Calculated properties

- VHfTaC<sub>3</sub> (vanadium hafnium tantalum carbide) [P-3m1, no. 164], +1.6% uniaxial deformation along [0001]: PBE lattice constant a 3.143 Å, lattice constant c 15.49 Å, density 11.19 g/cm³, mean distance to the nearest neighbour 2.203 Å, shortest distance from Hf to its first shell of neighbours 2.269 Å, longest distance from Hf to its first shell of neighbours 2.319 Å
- YSc<sub>2</sub>AlN<sub>4</sub> (yttrium scandium aluminum nitride) [I-4m2, no. 119], -0.75% uniaxial deformation along [100]: PBE volume 11.8 Å³ per atom
- LiCo<sub>3</sub>Fe<sub>3</sub>Ge<sub>4</sub> (lithium cobalt iron germanide) [R3m, no. 160], biaxially strained by -0.5% in the (11-20) plane: PET-OMat-S (machine-learned potential) energy relative to the unstrained cell 0.515 meV/atom, mean in-plane stress, positive in tension -1.351 GPa
- Mo<sub>6</sub>RhPt intermetallic [P4/mmm, no. 123]: PBE density of states within about 0.2 eV of the Fermi level 0.963 states/eV per atom
- NbN (niobium(III) nitride) [I4<sub>1</sub>md, no. 109]: SevenNet-l3i5 (machine-learned potential) shear modulus (Hill average) 141.5 GPa, Young's modulus (Hill average) 360.4 GPa, elastic constant C11 552.8 GPa, elastic constant C12 195.8 GPa, elastic constant C13 133.9 GPa, elastic constant C33 401.9 GPa; vs experimental value: NbN (phase not stated): shear modulus = 156 GPa (isotropic average); NbN (ε, hexagonal, P63/mmc): Young's modulus = 480 GPa
- Pb<sub>2</sub>HfTiO<sub>6</sub> (lead hafnium titanium oxide) [Pmm2, no. 25], biaxially strained by +2.4% in the (100) plane, cell otherwise fixed: PBE mean distance to the nearest neighbour 2.059 Å, shortest distance from O to its first shell of neighbours 1.740 Å, longest distance from O to its first shell of neighbours 2.158 Å
- CoSi (cobalt monosilicide) [P6<sub>3</sub>/mmc, no. 194], wurtzite-type initial configuration: r2SCAN (remark: doubtful: it includes the strain energy of another functional's geometry) energy relative to the P213 structure 701.8 meV/atom
- calcite-type ScBO3 [R-3c]: PET-OMAD-S (machine-learned potential) volume 9.9 Å³ per atom; vs experimental value: volume = 9.93 Å³/atom (diffraction)
- NaInCl4 [R-3m]: PET-MAD-S 1.6 (machine-learned potential) elastic constant C11 35.06 GPa, elastic constant C12 48.18 GPa, elastic constant C13 26.35 GPa, elastic constant C33 37.79 GPa, elastic constant C44 18.69 GPa
- Nb<sub>6</sub>CP<sub>5</sub> [P2/m, no. 10]: PBEsol lattice constant a 6.109 Å, lattice constant b 3.409 Å, lattice constant c 8.723 Å, density 6.621 g/cm³, mean distance to the nearest neighbour 2.369 Å, β of the conventional cell 90.90 °
- Pt<sub>7</sub>NiGe<sub>3</sub>Si<sub>5</sub> [Pm, no. 6], biaxially strained by +2.4% in the (001) plane: PBE density of states within about 0.4 eV of the Fermi level 0.270 states/eV per atom
- CoGa<sub>3</sub> intermetallic [P4<sub>2</sub>/mnm, no. 136], +1% uniaxial deformation along [100]: PBE volume 16.0 Å³ per atom; vs experimental value: unstrained CoGa3 (P42/mnm): volume = 15.60 Å³/atom (diffraction)
- AgGaO<sub>2</sub> (silver gallate) [P3m1, no. 156]: PBE+D3 mean Fermi velocity 1.342 10⁵ m/s
- ZnSnO<sub>3</sub> (zinc tin trioxide) [R32, no. 155], R3 symmetry before relaxation: PBEsol (remark: without LO-TO splitting) highest zone-center phonon 642 cm⁻¹
- SrIn<sub>2</sub>Ag intermetallic [P4/mmm, no. 123], +3% uniaxial deformation along [100]: PBE (remark: doubtful) energy relative to the unstrained cell 3.347 meV/atom
- Mn<sub>2</sub>FeTaO<sub>6</sub> (manganese iron tantalum oxide) [R3, no. 146]: PBE+U largest spin moment on one atom 4.600 μB
- GaP (gallium monophosphide) [R-3m, no. 166], biaxially strained by +0.75% in the (0001) plane: r2SCAN calculated band gap 1.10 eV; vs experimental value: GaP (F-43m): band gap = 2.25 eV (p-type)
- Si<sub>2</sub>GeSn [P-4m2, no. 115], biaxially strained by -2.4% in the (001) plane: LDA strain normal to the (001) plane 1.973 %
- PtPd<sub>3</sub>GeSi<sub>3</sub> [Pm, no. 6]: PBE density 8.966 g/cm³, mean distance to the nearest neighbour 2.459 Å, lattice constant a 5.688 Å, lattice constant b 3.547 Å, lattice constant c 6.163 Å, β of the conventional cell 90.16 °
- A15 Mo<sub>3</sub>Os [Pm-3n, no. 223]: PBE density of states within about 0.2 eV of the Fermi level 1.063 states/eV per atom
- EuLa<sub>2</sub>Ni<sub>3</sub>Zn intermetallic [Cmcm, no. 63]: PBE+U lattice constant a 4.312 Å, lattice constant b 10.39 Å, lattice constant c 13.35 Å
- wolframite nickel tungsten oxide, ferromagnetic configuration: HSE06 magnetic moment 0.33 μB per atom
- InGa<sub>3</sub>O<sub>6</sub> (indium gallium oxide) [Cm, no. 8], biaxially strained by +3.6% in the (100) plane: HSE06@PBE calculated band gap 2.88 eV; vs experimental value: (In0.25Ga0.75)2O3 (alloy): band gap = 4.55 eV (PLD film)
- YGaAl2O6 [R32], +2% biaxial strain in the (0001) plane: PBE volume 10.9 Å³ per atom